First-principles data

At the r2SCAN level, Mo in P63/mmc shows an average volume per atom of 16.0 Å^3/atom. Experiment gives Mo (Im-3m) a volume of 15.58 Å³/atom (diffraction).
At the PBEsol level, La2 O7 Zr2 in Fd3̄m shows an average volume per atom of 14.1 Å^3/atom. Experimentally, it has a volume of 14.26 Å³/atom (diffraction).